Calculations on CuSbTe$_{2}$ [Pnma] with PET-OMAD-S (machine-learned potential) yield a softest optical mode frequency at q = 0 (negative if unstable) of 16.63 cm^-1, a directionally averaged lattice thermal conductivity κ$_{L}$ at 300 K of 1.022 W/m·K and a κ$_{l}$,avg (300 K, no isotope scattering) of 1.027 W/m·K. Experimentally, CuSbTe2 (phase not stated) has a thermal conductivity of 1.34 W/(m K).
With PET-OMAD-S (machine-learned potential), we obtain for Ir$_{3}$Nb [Pm$\bar{3}$m] (ε_[111] = +3%, uniaxial) a softest optical mode frequency at q = 0 (negative if unstable) of 114.3 cm^-1.
With HSE06+BSE, we obtain for Mg$_{2}$SiO$_{4}$ [Fd$\bar{3}$m] an E$_{b}$ (lowest direct exciton) of 0.624 eV and a real part of the complex refractive index at 589 nm with excitonic effects of 1.742. When Mg2SiO4 (forsterite) is measured, the refractive index is 1.67 (at 589 nm, single value for birefringent crystal).
With r²SCAN, we obtain for ZnMg$_{2}$N$_{2}$ [I4/mmm] (-3.6% equibiaxial strain in (100)) a volume per atom of 11.1 A^3/atom.
Calculations on MgCd2Hg2Se5 [I-4m2] (-1.2% uniaxial strain along [110]) with r²SCAN yield an E$_{strained}$ − E$_{unstrained}$ of 0.301 meV atom⁻¹ and a σ$_{uniaxial}$ (tensile > 0) of -0.276 GPa.
With HSE, we obtain for Ca$_{3}$S$_{2}$Te [P$\bar{3}$m1] (-2.25% (0001) biaxial strain, out-of-plane dimension fixed) a calculated smallest direct gap of 2.794 eV.
With GGA-PBEsol, we obtain for MoW$_{2}$GeC$_{4}$ [P3m1] (-1% equibiaxial strain in (11$\bar{2}$0)) an average DOS within approximately ±0.2 eV of the Fermi level of 0.500 states/eV per atom, an E$_{strained}$ − E$_{unstrained}$ of 2.459 meV atom⁻¹ and an average in-plane stress (tensile positive) of -3.367 GPa.
With r2SCAN+D3(BJ), we obtain for trigonal Se (ε_[1$\bar{1}$00] = +0.75%, uniaxial) (remark: doubtful: it relaxed to a cell whose proportions differ from the given one's by over 8%) an E$_{strained}$ − E$_{unstrained}$ of 0.048 meV atom⁻¹ and a σ$_{uniaxial}$ (tensile > 0) of 0.074 GPa.
With HSE, we obtain for Pt2IrZn [Cmmm] a calculated energy band gap of 0.00 eV.
With GGA-PBEsol, we obtain for CsCl-type AlY an average DOS within approximately ±0.4 eV of the Fermi level of 0.427 states/eV per atom, a modulus of rigidity (Hill average) of 38.93 GPa, a VRH-averaged elastic modulus E of 98.02 GPa, a single-crystal elastic constant C11 of 88.33 GPa, a single-crystal elastic constant C12 of 57.53 GPa and a single-crystal elastic constant C44 of 71.06 GPa.
Calculations on AlTlBeSe$_{4}$ [I$\bar{4}$] with BEEF-vdW yield a volume per atom of 25.9 A^3/atom.
With MACE-MPA-0 (machine-learned potential), we obtain for SnCdCu$_{2}$SeTe$_{3}$ [Cm] (ε_[010] = +1.5%, uniaxial) (remark: without LO-TO splitting) a maximum zone-center phonon frequency (no LO-TO splitting) of 186 cm^-1.
With HSE, we obtain for TiWN [C2/m] (using the WMoN cell parameters) a calculated energy band gap of 0.00 eV.
Calculations on Mn$_{2}$Sr$_{2}$OTe$_{2}$F$_{2}$ [I4/mmm] with r²SCAN yield a CBM effective mass of 0.76 mₑ.
With GGA-PBEsol, we obtain for Sr$_{3}$SSe$_{2}$ [Immm] a transverse sound velocity v$_{t}$ of the polycrystalline aggregate of 2.661 km s⁻¹ and a Debye characteristic temperature from elastic data of 287.1 K.
Calculations on ε-Ti$_{2}$N with r²SCAN yield a volume per atom of 12.3 A^3/atom. When it is measured, the volume is 12.37 Å³/atom (diffraction).
With GGA-PBEsol, we obtain for OsSi4P4 [P1] (-3% uniaxial strain along [010]) a softest optical mode frequency at q = 0 (negative if unstable) of 180.0 cm^-1, an average high-frequency dielectric constant of 15.32 and a zero-frequency electronic refractive index (directional average) of 3.914.
With DFT-LDA, we obtain for Sn$_{2}$CaTe$_{3}$ [Immm] a volume per atom of 30.4 A^3/atom.
Calculations on AlZn$_{3}$Mg$_{2}$ [R$\bar{3}$m] (+1.6% equibiaxial strain in (0001)) with r²SCAN yield a softest optical mode frequency at q = 0 (negative if unstable) of 71.79 cm^-1.
With LDA (VWN), we obtain for BiInO$_{2}$ [P6$_{3}$/mmc] (-2.4% equibiaxial strain in (11$\bar{2}$0)) an average DOS within approximately ±0.2 eV of the Fermi level of 0.148 states/eV per atom.
With SCAN+rVV10, we obtain for AlInMn$_{2}$ [P4/mmm] (using the Mn$_{2}$InGa cell parameters) an average DOS within approximately ±0.2 eV of the Fermi level of 0.694 states/eV per atom, a mean Fermi speed of 3.792 10⁵ m/s, a spin polarization near E$_{F}$ of -55.41 % and a maximum local spin moment of 3.485 μB.
Calculations on Zn$_{5}$SSe$_{2}$Te$_{2}$ [R3m] with PET-OMAD-S+D3(BJ) (machine-learned potential) yield a single-crystal elastic constant C44 of 21.79 GPa, a ν$_{H}$ of 0.318, a longitudinal sound speed in the polycrystalline material of 4.201 km s⁻¹, a transverse sound velocity v$_{t}$ of the polycrystalline aggregate of 2.172 km s⁻¹ and a Debye characteristic temperature from elastic data of 254.1 K.
With GGA-PBEsol, we obtain for Zn$_{2}$K$_{2}$RbCsO$_{4}$ [Amm2] a formation energy of -1.29 eV atom⁻¹.
Calculations on Pd$_{8}$VNb [Cmmm] with HSE yield a calculated energy band gap of 0.00 eV.